Within SOGGA, the neutral point defect Cu<sub>i</sub> in Ag<sub>3</sub>Cu intermetallic (P4/nmm, #129) (32-atom cell) is found to have a density of states within about 0.4 eV of the Fermi energy of 0.283 states/eV per atom.
Ba<sub>4</sub>GeP (P4/mmm, #123) was studied in HSE12s, where its density of states within about 0.4 eV of the Fermi energy equals 0.490 states/eV per atom.
Within hybrid DFT (HSE06), the point defect Sc<sub>Lu</sub> in zircon-type lutetium orthovanadate (I4<sub>1</sub>/amd, #141) (1 in 8) (remark: doubtful: it includes the strain energy of another functional's geometry) is found to have a ΔE<sub>sub</sub> of 0.7 eV.
The (001) surface of Zr<sub>8</sub>Bi intermetallic (I4/mmm, #139) (6.3 Å film) was studied in SOGGA, where its density of states within about 0.2 eV of the Fermi energy equals 1.356 states/eV per atom.
Na<sub>2</sub>H<sub>4</sub>InO<sub>4</sub>Cl (P4/nmm, #129) was studied in DFT-PBEsol, where its V/N equals 13 A^3/atom.
Within hybrid DFT (HSE06), Pd substituting for Sn in alpha-PbO2-type SnO2 (Pbcn) (1 in 8) is found to have a theoretical maximum gap around the Fermi energy of 3.131 eV and a theoretical E<sub>gap</sub> (HOMO-LUMO) of 3.131 eV. As measured, SnO2 (Pbcn) has a band gap of 3.74 eV (film, optical transmission).
A neutral Au vacancy (next to 8 Au, 1 Ba and 5 Pd) in BaPd5Au7 (C2) (26-atom cell, from the pure elements) was studied in r2SCAN+SOC (remark: doubtful: it includes the strain energy of another functional's geometry), where its ΔE<sub>f</sub> equals 0.8 eV.
A 2D sheet of MnPd<sub>2</sub>O<sub>6</sub> (manganese palladium oxide) (P-31m, #162) (1 layer) was studied in PBEsol+SOC, where its E<sub>vac</sub> − E<sub>VBM</sub> equals 7.6 eV.
Within DFT (LDA), the point defect In<sub>Mg</sub> in Mg<sub>2</sub>MnO<sub>3</sub> (magnesium manganese oxide) (C2/m, #12) (1 in 8) (remark: doubtful: it includes the strain energy of another functional's geometry) is found to have a ΔE<sub>sub</sub> of 4.7 eV.
SrPd<sub>2</sub>AsP<sub>3</sub> (Imm2, #44) was studied in DFT (r2SCAN), where its bulk elastic modulus equals 93 GPa.
Within DFT-PBEsol, the point defect Hf<sub>W</sub> (site 1 of 2) in TiTaW<sub>2</sub>Co<sub>12</sub> intermetallic (Amm2, #38) (1 in 4) is found to have a density of states within about 0.4 eV of the Fermi energy of 1.069 states/eV per atom.
Within optB88-vdW, Ni substituting for Mo in scheelite-type CaMoO4 (I41/a) (1 in 4) (remark: doubtful: it includes the strain energy of another functional's geometry) is found to have a ΔE<sub>sub</sub> of 9.8 eV.
Within LDA+SOC, CoCu<sub>6</sub>Al<sub>3</sub> intermetallic (P3m1, #156) is found to have a density of states within about 0.4 eV of the Fermi energy of 0.476 states/eV per atom, a maximum local spin moment of 0.800 Bohr magnetons and a max. abs. orbital moment on a single atom of 0.071 Bohr magnetons.
The neutral point defect V<sub>W</sub> (site 3 of 3) in W<sub>3</sub>Rh<sub>5</sub> intermetallic (Amm2, #38) (32-atom cell, Rh-rich) was studied in hybrid DFT (HSE06) (remark: doubtful: it includes the strain energy of another functional's geometry), where its ΔE<sub>f</sub> equals 1.8 eV.
Within DFT-PBEsol, Y<sub>3</sub>IrNi<sub>2</sub>Al<sub>3</sub> intermetallic (P-62m, #189) is found to have a wavenumber of the lowest-lying optical phonon at the Brillouin zone centre (negative if imaginary) of 92.04 1/cm.
Within r2SCAN+rVV10, a 2D sheet of W<sub>2</sub>STe<sub>3</sub> (Pm, #6) (2 layers) (remark: doubtful) is found to have a work function of 4.4 eV.
A film with its surfaces parallel to the (110) planes of MnNi<sub>3</sub>Ga intermetallic (about 8 Å thick (on the ordered crystal's own axes), with Pd for the outermost Ni) was studied in HISS, where its theoretical band gap equals 0.0 eV.
Within hybrid DFT (HSE06), the (010) surface of CsTlCu<sub>2</sub>Cl<sub>4</sub> (cesium thallium copper chloride) (I222, #23) (11.9 Å film) is found to have a theoretical band gap of 4.4 eV.
The (100) surface of Np (neptunium) (P4/nmm, #129) (4.6 Å film) was studied in r2SCAN+SOC, where its theoretical band gap equals 0.0 eV. Experimentally, bulk Np (β, P4/nmm) has a band gap of 0 eV (metallic, no gap).
IrNi6Cu (P4/mmm) was studied in DFT (r2SCAN), where its density of states within about 0.4 eV of the Fermi energy equals 1.021 states/eV per atom, its spin polarization ratio near the Fermi energy equals -51.08 % and its maximum local spin moment equals 0.877 Bohr magnetons.
A neutral Mo vacancy (site 4 of 5) in TaMo10 (C2/m) (33-atom cell, Ta-rich) was studied in r2SCAN+D3(BJ)-ATM, where its ΔE<sub>f</sub> equals 3.6 eV.
The point defect Pb<sub>In</sub> (site 1 of 2) in CdIn<sub>2</sub>SnO<sub>6</sub> (cadmium indium tin oxide) (R3, #146) (1 in 6) was studied in r2SCAN+SOC, where its theoretical maximum gap around the Fermi energy equals 0.885 eV and its theoretical E<sub>gap</sub> (HOMO-LUMO) equals 0.000 eV.
Within BEEF-vdW, the point defect Fe<sub>W</sub> in hexagonal tungsten carbide (P-6m2, #187) (1 in 18) is found to have a ΔE<sub>sub</sub> of 2.0 eV.
Within DFT (r2SCAN), Cd<sub>3</sub>ZnTe<sub>4</sub> (cadmium zinc telluride) (I-42m, #121) is found to have a unit-cell parameter a of 6.451 Å and a unit-cell parameter c of 12.86 Å.